Simulation summary

| crystal | symmetry | case | method | remark | result | lab value |
|---|---|---|---|---|---|---|
| Al4 Ni3 | P-1 | point defect V<sub>Al</sub><sup>×</sup> (site 1 of 2), 35-atom host supercell, Al-rich regime | LDA | doubtful: it includes the strain energy of another functional's geometry | formation energy E<sub>f</sub> 2.90 eV | - |
| Ir2 Si2 Ta1 Zr1 | Pmn2<sub>1</sub> | (100) slab, thickness t = 7.7 Å | r2SCAN | - | work function Φ 4.62 eV | - |
| ordered Cd<sub>0.25</sub>Hg<sub>0.25</sub>Zn<sub>0.5</sub>Se | Pm | - | Stillinger-Weber (force field) | - | volume per atom 25.2 Å^3/atom | - |
| Pt1 Se4 Sn1 | P2/m | - | PBE+D3(BJ) | doubtful | electronic DOS in a window of about ±0.2 eV centered on the Fermi energy 0.091 states/eV per atom | - |
| CaSn | Cmcm | (010) surface, 17.2 Å film | PBEsol | - | surface energy per unit area 0.46 J/m² | - |
| Ge5 Mn6 Sn1 Y1 | P-6m2 | - | PBE | - | calculated density 7.630 g/cc; mean nearest-neighbour (NN) spacing 2.579 Å; a-axis length 5.206 Å; c-axis length 8.349 Å; average distance from Sn to its 6 nearest neighbors 2.633 Å; average distance from Ge to its 6 nearest neighbors 2.618 Å | - |
| As1 Ga2 In1 P2 | P3m1 | point defect S<sub>P</sub> (next to 4 Ga), 1/8 substitution | LDA | - | theoretical largest eigenvalue gap in the neighborhood of the Fermi level 0.360 eV; theoretical occupied-unoccupied gap 0.000 eV | - |
| Al1 Lu1 N3 Sc1 | Imm2 | (010) slab, thickness t = 6.8 Å | r2SCAN | - | mean nearest-neighbour (NN) spacing 2.154 Å; z<sub>max</sub> − z<sub>min</sub> of the slab's atomic positions 4.577 Å; shortest interatomic distance d<sub>min</sub> 2.056 Å | - |
| Ba3 O9 Sn2 Zr1 | P4/mmm | point defect Zr<sub>Sn</sub><sup>×</sup>, 30-atom supercell, referenced to the pure elements | PBE | doubtful: it includes the strain energy of another functional's geometry | formation energy E<sub>f</sub> -6.32 eV | - |
| Hf3Si3N8 | R3 | C substituting for N (next to 3 Si), 6.25% C | HSE06 | doubtful | theoretical largest eigenvalue gap in the neighborhood of the Fermi level 2.347 eV | - |
| bcc Fe | Im-3m | (110) surface, 13.8 Å film | LDA | - | theoretical band-gap energy 0.00 eV | bulk Fe (Im-3m): band gap 0 eV (a metal, no gap) |
| ordered Sn<sub>0.25</sub>Ge<sub>0.75</sub>S<sub>0.5</sub>Se<sub>1.5</sub> | - | atomically thin sheet | PBEsol | doubtful | ionization potential (IP) 5.67 eV | - |
| Cd2 S1 Se2 Zn1 | I-4m2 | (100) slab, thickness t = 4.2 Å | HSE06@PBE | - | electron affinity (EA) 3.46 eV | - |
| L12 Pt<sub>3</sub>Ni | - | (111) slab, thickness t = 9.0 Å | LDA | not the ground state | work function Φ 5.78 eV | - |
| C2 Pb3 Si1 | - | point defect Si<sub>Pb</sub><sup>×</sup> (next to 1 Si) in a sheet, 24-atom supercell, referenced to the pure elements | PBEsol | - | formation energy E<sub>f</sub> 0.90 eV | - |
| ordered Sc<sub>0.5</sub>Al<sub>0.5</sub>N | P3m1 | point defect Cu<sub>i</sub><sup>×</sup>, 36-atom supercell, referenced to the pure elements | LDA | doubtful: it includes the strain energy of another functional's geometry | formation energy E<sub>f</sub> 3.66 eV | - |
| Se1 Sn1 Ti1 | P3m1 | (11-20) slab, thickness t = 6.7 Å | MACE-MPA-0 (machine-learned potential) | - | surface energy per unit area 0.47 J/m² | - |
| ordered PtS<sub>0.5</sub>Se<sub>1.5</sub> | P3m1 | - | PBE+D3(BJ) | - | electronic DOS in a window of about ±0.4 eV centered on the Fermi energy 0.232 states/eV per atom | - |
| In1 O3 Sc1 | P3m1 | (11-20) slab, thickness t = 8.4 Å | HSE06 | - | theoretical band-gap energy 3.51 eV | - |
| fluorite-type LuH2 | Fm-3m | (110) surface, 10.6 Å film | revPBE+D3(BJ) | - | work function Φ 1.79 eV | - |
| HfTi4N5 | Immm | - | RPBE | - | E<sub>f</sub> -1.74 eV per atom | - |
| Co1 Fe2 Ni1 | P4/mmm | (110) slab, thickness t = 8.1 Å | WC | - | electronic DOS in a window of about ±0.2 eV centered on the Fermi energy 0.754 states/eV per atom; near-E<sub>F</sub> spin polarization -63.54 %; maximum atom-resolved spin moment 2.983 μ_B | - |
| ordered Al<sub>0.5</sub>Ga<sub>0.5</sub>H<sub>3</sub> | Imma | - | revPBE | - | theoretical largest eigenvalue gap in the neighborhood of the Fermi level 1.173 eV; theoretical occupied-unoccupied gap 1.173 eV | - |
| Al1 Co3 Fe2 | P-3m1 | - | WC | - | E<sub>f</sub> -0.26 eV per atom | - |
| CsAlO<sub>2</sub> (caesium aluminate) | Fd-3m | point defect Ge<sub>Al</sub>, 1/8 substitution | LDA | - | net magnetic moment of the simulation cell (spin only) 0.925 μ_B; maximum atom-resolved spin moment 0.172 μ_B | - |
| Ge1 In1 O7 Sc1 Si1 | P1 | - | PBEsol | - | volume per atom 12.2 Å^3/atom | - |
| rock salt indium(II) telluride | - | - | revPBE | - | electronic DOS in a window of about ±0.2 eV centered on the Fermi energy 0.528 states/eV per atom; average v<sub>F</sub> 8.815 10⁵ m/s | - |
| MnTe2 | Pa-3 | (001) surface, 6.7 Å film | PBE | - | maximum atom-resolved spin moment 3.423 μ_B | - |
| PbGeSSe | Pmn21 | (010) surface, 11.5 Å film | MS2 | - | ionization potential (IP) 3.56 eV | - |
| InGaSSe | R3m | sheet, 3 layers | HSE06@PBE | doubtful | ionization potential (IP) 6.11 eV | - |
| ordered ZnInSe<sub>1.5</sub>S<sub>0.5</sub> | P4/mmm | - | LDA | doubtful: the cell and its end members may not have kept one structure | ΔE<sub>mix</sub> vs. Pm-3m In<sub>4</sub>Se<sub>3</sub>S and Pm-3m Zn<sub>4</sub>Se<sub>3</sub>S 8.022 meV atom⁻¹ | - |
| Hg3 S2 Se1 | I-4m2 | (100) slab, thickness t = 8.4 Å | PBEsol | - | mean nearest-neighbour (NN) spacing 2.502 Å; z<sub>max</sub> − z<sub>min</sub> of the slab's atomic positions 6.801 Å; shortest interatomic distance d<sub>min</sub> 2.465 Å | - |